W2TiRuO8 (space group P2/m) was studied in PBE, where its unit-cell parameter a equals 4.828 Å, its b lattice parameter equals 2.867 Å, its cell length c equals 9.635 Å, its density equals 8.029 g/cm³, its ⟨dNN⟩ equals 1.958 Å and its β angle of the conventional unit cell equals 91.39 °.
Within PBE, Mg3ZnO4 (space group Pm-3m) (+1% uniaxial strain along [110]) is found to have a static εr of 14.2.
Within PBEsol, L10 PdFe is found to have a Drude ħω_p (c-axis component) of 6.330 eV, an orientation-averaged ρλ product of 7.989 10⁻¹⁶ Ω m², an in-plane ρ0 × λ (⊥ c) of 7.498 10⁻¹⁶ Ω m² and a c-axis resistivity–mean free path product of 9.190 10⁻¹⁶ Ω m².
Within PBEsol, SrSnTe3 (space group P63/mmc) is found to have a lowest zone-center optical phonon frequency (negative if imaginary) of -50.05 cm⁻¹.
Within LDA, AgCd (space group Fd-3m) is found to have a D(E) averaged from about 0.2 eV below to about 0.2 eV above EF of 0.242 states/eV per atom and a Fermi-surface average of vF of 15.11 10⁵ m/s.
Within r2SCAN, TiSiO4 (space group Cmmm) (-1% biaxial strain in the (001) plane) is found to have a mean atomic volume of 9.0 Å³ per atom.
CoCu (space group Cm) was studied in PW91, where its D(E) averaged from about 0.2 eV below to about 0.2 eV above EF equals 0.947 states/eV per atom, its degree of spin polarisation around EF equals -63.53 % and its largest atomic spin magnetic moment equals 1.567 μ_B.
CuAlBr4 (space group #65) was studied in PBE+D4+U (remark: doubtful), where its directionally averaged hole effective mass (harmonic mean) equals 1.048 m₀.
Within MACE-MPA-0 (machine-learned potential), CaHfAs2 (space group #166) is found to have a lowest zone-center optical phonon frequency (negative if imaginary) of 114.7 cm⁻¹.
Within PBEsol, Li2HgGa2As (space group P3m1) is found to have a mean atomic volume of 18.8 Å³ per atom.
CaOsO2S (space group #123) was studied in AM05, where its D(E) averaged from about 0.2 eV below to about 0.2 eV above EF equals 0.419 states/eV per atom.
Within HSE06@PBE, SrAl2ZrO6 (space group I-42m) (at 5 GPa) is found to have a theoretical Eg (direct) of 4.722 eV.
CrSSe (space group #156) ((0001)-plane biaxial strain: -4.5%) was studied in rev-vdW-DF2, where its magnetic moment per atom equals 0.70 Bohr magnetons per atom.
Within PBEsol, TaWMo2N4 (space group #156) ([0001] axis strained uniaxially by -1%) is found to have a unit-cell parameter a of 2.857 Å, a cell length c of 22.64 Å, a density of 12.71 g/cm³, a ⟨dNN⟩ of 2.166 Å, a shortest Mo–neighbor distance in the first coordination shell of 2.149 Å and a longest center-to-vertex distance in the Mo coordination polyhedron of 2.181 Å.
Within PBEsol, TaAs (space group #109) ((001)-plane biaxial strain: -1%) (remark: without LO-TO splitting) is found to have a maximum zone-center phonon frequency (no LO-TO splitting) of 260 cm⁻¹. In experiments on unstrained TaAs (non-centrosymmetric body-centred tetragonal, I41md), the highest zone-centre phonon is 260.9 cm⁻¹ (single crystal, 300 K, polarized Raman scattering).
Within r2SCAN, Zn3P2 (space group #224) (pressure: 1.5 GPa) (remark: doubtful) is found to have a D(E) averaged from about 0.2 eV below to about 0.2 eV above EF of 0.083 states/eV per atom.
Within PBEsol, Sr2TiRuO6 (space group #123) is found to have a D(E) averaged from about 0.2 eV below to about 0.2 eV above EF of 0.360 states/eV per atom.
Cr2FeRuN (space group #123) (pressure: 3 GPa) was studied in PBEsol, where its D(E) averaged from about 0.2 eV below to about 0.2 eV above EF equals 1.176 states/eV per atom.
SnMoS4 (space group #156) was studied in LDA, where its D(E) averaged from about 0.2 eV below to about 0.2 eV above EF equals 0.238 states/eV per atom.
Al3C2F (space group P-4m2) was studied in PBEsol, where its D(E) averaged from about 0.2 eV below to about 0.2 eV above EF equals 0.140 states/eV per atom.
In3GaSe3S (space group #156) ((0001)-plane biaxial strain: +1.2%) was studied in PET-OMat-S+D3(BJ) (machine-learned potential), where its mean atomic volume equals 27.7 Å³ per atom.
Within PBEsol, Pd4Pt2Si3 (space group #38) (keeping the Pd4Ni2Si3 lattice) is found to have a D(E) averaged from about 0.2 eV below to about 0.2 eV above EF of 0.171 states/eV per atom.
Sr3Ru2SnO9 (space group #65) ((001)-plane biaxial strain: -0.75%) was studied in MACE-MPA-0 (machine-learned potential), where its energy difference ΔE with respect to the unstrained lattice equals 1.193 meV/atom and its mean in-plane stress σ∥ (positive = tensile) equals -1.988 GPa.
Within PBEsol, WRu3 (space group #47) is found to have an E_form of 0.07 eV/atom.